First-principles data

Q: What does DFT (r2SCAN) give for an O$_\text{N}$ center (site 3 of 7) in Y$_{2}$Sc$_{3}$In$_{2}$N$_{7}$ [R3m] (1 in 21) (remark: doubtful)?
A: The substitution energy E$_{sub}$ is -2.86 eV.

Q: What does r2SCAN0 give for a Sb$_\text{Cd}$ center (next to 3 S and 1 Te) in Cd$_{2}$Zn$_{4}$S$_{3}$Te$_{3}$ [P3m1] (1 in 8)?
A: The calculated largest gap near E$_{F}$ is 1.717 eV, the calculated energy separation between the highest filled and lowest empty states is 1.717 eV, the net magnetic moment of the simulation cell (spin only) is 1 Bohr magnetons and the highest spin moment of any atom is 0.365 Bohr magnetons.

Q: What does DFT (PBEsol) give for a Sb$_\text{S}$ center (next to 2 Sn and 1 Zr) in a sheet of ZrSnS$_{2}$Te$_{2}$ (1 in 12) (remark: doubtful)?
A: The work function φ is 5.39 eV.

Q: What does r2SCAN+SOC give for a (100) slab of ScPd$_{2}$Cu [I4/mmm] (4.0 Å film)?
A: The γ$_{surf}$ is 1.69 J/m2.

Q: What does SevenNet-l3i5 (machine-learned potential) give for Fe$_{9}$Al$_{2}$Ga [P$\bar{3}$m1]?
A: The formation enthalpy is -0.25 eV atom⁻¹.

Q: What does DFT (PBEsol) give for strontium yttrium oxide [Cmcm]?
A: The B$_{0}$ is 127 GPa.

Q: What does vdW-DF-cx give for a (11$\bar{2}$0) slab of GaAl$_{4}$AsSb$_{4}$ [R3m] (6.4 Å film) (remark: doubtful: it includes the strain energy of another functional's geometry)?
A: The γ$_{surf}$ is 0.72 J/m2.

Q: What does HSE12 give for a (001) slab of CoI$_{2}$O$_{6}$ [P2$_{1}$] (9.3 Å film)?
A: The calculated band-gap energy is 5.16 eV.
When bulk CoI2O6 (P21) is measured, the band gap is 3.7 eV (powder, optical absorption edge).

Q: What does PET-OMat-S (machine-learned potential) give for Cs$_{3}$RbIr$_{2}$Cl$_{2}$Br$_{10}$ [Pmm2]?
A: The G$_{H}$ is 4.66 GPa, the modulus of elasticity (Hill average) is 11.93 GPa, the Γ-point frequency of the computational cell's topmost phonon branch is 288.5 1/cm, the enthalpy of mixing ΔH$_{mix}$ from the I4mm end members Cs$_{2}$IrClBr$_{5}$ and Rb$_{2}$IrClBr$_{5}$ is 0.967 meV atom⁻¹, the Poisson's ratio (Voigt–Reuss–Hill average) is 0.280 and the polycrystalline longitudinal sound velocity is 1.838 km s⁻¹.

Q: What does DFT (r2SCAN) give for Y12Pb2As7Sb7 [R-3] (far pair)?
A: The minimum distance between the two lead atoms is 7.356 Å.

Task: estimate the DFT (PBEsol) result for a (110) slab of ordered TaW$_{0.8}$Mo$_{0.2}$ [P4/mmm] (9.1 Å film).
Answer: γ$_{surf}$ 3.11 J/m2

Q: What does hybrid DFT (HSE06) give for a Pt$_\text{Ag}$ center (13-fold site) in AgCu$_{2}$ [C2/m] (1 in 12)?
A: The substitution energy E$_{sub}$ is -0.53 eV.